Simulation summary

In experiments on unstrained MgO (Fm-3m), the band gap is 7.8 eV. GW (G₀W₀@PBE) gives the magnesium oxide MgO (ε_biax = +1.6% in the (111) plane) a calculated direct gap E_g,dir of 6.469 eV.
In the lab, VSi2 (P6222) shows a C33 of 422.3 GPa (experimental value quoted from Chu et al. 1996), a C44 of 135.7 GPa (experimental value quoted from Chu et al. 1996), a Poisson's ratio of 0.158 (single crystal, Hill average of measured single-crystal elastic constants), a longitudinal speed of sound of 8.757 km/s (ultrasonic), a transverse speed of sound of 5.54 km/s (by ultrasonic measurement) and a Debye temperature of 665 K (calorimetric, low-temperature specific heat). PBE gives C40 VSi2 an elastic stiffness coefficient c33 of 438.0 GPa, an elastic stiffness coefficient c44 of 134.4 GPa, a Hill-averaged Poisson ratio of 0.169, a longitudinal sound speed in the polycrystalline material of 8.960 km s⁻¹, a transverse wave speed c_T in a polycrystalline solid of 5.654 km s⁻¹ and a Debye temperature from elastic wave velocities of 792.5 K.
PBE+D3(BJ) predicts that Ta3Nb3Br16 (space group Cm) (+1% biaxial strain in the (001) plane) has a mean atomic volume of 25.6 Å³ per atom.
PET-OMat-S (machine-learned potential) predicts that Si2CGe (space group R3m) (+1.6% biaxial strain in the (0001) plane) has a mean atomic volume of 15.7 Å³ per atom.
PBE0@PBE predicts that Mo2SSe2Te (space group P3m1, #156) (+1.6% (0001) biaxial strain, out-of-plane dimension fixed) has a calculated direct gap E_g,dir of 1.880 eV.
In experiments on Ge (Fd-3m), the highest zone-centre phonon is 301 cm⁻¹ (diamond type, Raman scattering). GFN1-xTB (tight binding) gives Ge (remark: without LO-TO splitting) a highest phonon wavenumber at q = 0 (without LO–TO splitting) of 228 cm-1.
PBEsol gives cubic Cs3Sb (under an applied pressure of 2 GPa) an average electron effective mass of 0.36 m_e.
Experimentally, ZrN (Fm-3m) has a C44 of 138 GPa (295 K, neutron scattering), a Poisson's ratio of 0.25 and a Debye temperature of 515 K (calorimetric, heat capacity). r²SCAN gives rock-salt ZrN (space group Fm-3m, #225) an elastic stiffness coefficient c44 of 124.3 GPa, a Hill-averaged Poisson ratio of 0.253, a longitudinal sound speed in the polycrystalline material of 8.086 km s⁻¹, a transverse wave speed c_T in a polycrystalline solid of 4.652 km s⁻¹ and a Debye temperature from elastic wave velocities of 670.5 K.
PBE predicts that the titanium nickel silicide Ti3NiSi4 (space group Pm, #6) (ε_biax = +2% in the (001) plane) has a calculated bandgap energy of 0.00 eV.
PBEsol gives Sn3GeO8 (space group I-42m, #121) (under an applied pressure of 15 GPa) a change in cell volume of -6.686 %.
Experimentally, ZnSe (F-43m) has a volume of 22.76 Å³/atom (diffraction). PBE gives the zinc selenide ZnSe a mean atomic volume of 23.5 Å³ per atom.
rev-vdW-DF2 predicts that a 2D sheet of titanium molybdenum telluride TiMoTe4 (with the lattice vectors of WMoTe4) has an electronic density of states near the Fermi level (within about 0.2 eV) of 0.788 states/eV per atom.